DFT results

r²SCAN gives orthorhombic Zn₂FeAgF₇ [Imma, No. 74] a largest spin moment on one atom of 3.720 μB. r²SCAN predicts that rhombohedral Gd₂SeO [R-3m, No. 166] has a largest spin moment on one atom of 6.839 μB. LDA gives Cr₂CdSe₄ spinel a largest spin moment on one atom of 3.252 μB. r²SCAN predicts that orthorhombic FeNiCs₃O₄ [Cmcm, No. 63] has a largest spin moment on one atom of 2.780 μB. AM05 predicts that CoNiO2 [P2/m] has a largest spin moment on one atom of 2.365 μB. HSE03 gives alpha-FeSO₄ [Cmcm, No. 63] ([100] axis strained uniaxially by +1.2%) a largest spin moment on one atom of 3.721 μB. In experiments on unstrained FeSO4 (CrVO4 type, Cmcm), the ordered moment is 4.1 μB (for Fe). r2SCAN+rVV10 gives rhombohedral MnPbI₄ [R-3m, No. 166] (+1% (0001) biaxial strain) a largest spin moment on one atom of 4.591 μB. r2SCAN+rVV10 gives cubic SnNiLa₂O₆ [Fm-3m, No. 225] (pressure: 10 GPa) a largest spin moment on one atom of 1.617 μB. PBEsol predicts that VO2 [Pnma] (+5.4% shear strain between [100] and [001]) has a largest spin moment on one atom of 1.030 μB, an energy relative to the unstrained cell of 4.026 meV/atom and a shear stress of 1.544 GPa. HSE06 predicts that Sr2RuNbO6 [I4/m] (+1.5% biaxial strain in the (001) plane, other dimensions held) has a largest spin moment on one atom of 0.672 μB. r²SCAN predicts that monoclinic CuFe₁₁O₁₆ [C2, No. 5] has a largest spin moment on one atom of 4.040 μB. HSE06 gives Pb2FeTaO6 [P4/mmm] (+5.4% shear strain between [110] and [001]) (remark: not the ground state) a largest spin moment on one atom of 4.256 μB. When unstrained Pb2FeTaO6 (alloy, R3m) is measured, the ordered moment is 3.08 μB (for Fe, 10 K, neutron powder diffraction). optB86b-vdW predicts that tetragonal ZnSn₂CuO₄ [P4/nmm, No. 129] (remark: doubtful) has a largest spin moment on one atom of 0.192 μB. PBE gives monoclinic Ni₅Ba₂Ge₄ [C2/m, No. 12] a largest spin moment on one atom of 0.000 μB. PBE+U gives trigonal FeCu₂O₂F [P-3m1, No. 164] a largest spin moment on one atom of 4.200 μB. r²SCAN predicts that trigonal Mo₃Zr₂NbN₆ [P3m1, No. 156] (remark: doubtful) has a largest spin moment on one atom of 0.575 μB.